DFT results

Nb1 O6 Sb1 Sr2 in Pmm2, no. 25 by PBEsol -> average electron effective mass 1.88 mₑ
Mn2SeTe in P2/m by HSEsol -> magnetic moment 0.00 μ_B/atom
Al1 O3 Sb1 in P4mm, no. 99, at 1 GPa by LDA -> average electron effective mass 0.32 mₑ
C2 Si1 Ti3 in P63/mmc, no. 194 by r2SCAN -> mean atomic volume 12.0 Å³ per atom; vs measured: volume = 11.89 Å³/atom (diffraction)
disilicon dinitride oxide in Cmc21, no. 36, +1.5% shear strain between [001] and [100] by PET-OMat-S (machine-learned potential) -> E(ε) − E(0) 0.513 meV/atom, τ_shear 0.894 GPa
hexagonal NiSe in P63/mmc, -2% biaxial strain in the (0001) plane by PBEsol -> calculated energy band gap 0.00 eV
CuIn in P4/mmm, started as Cmmm by PBE+D2 -> D(E) averaged from about 0.2 eV below to about 0.2 eV above EF 0.364 states/eV per atom
calcium difluoride in Pmc21, no. 26, +2.25% shear strain between [100] and [010] by PET-OMAD-S (machine-learned potential) -> E(ε) − E(0) 0.427 meV/atom, τ_shear 0.388 GPa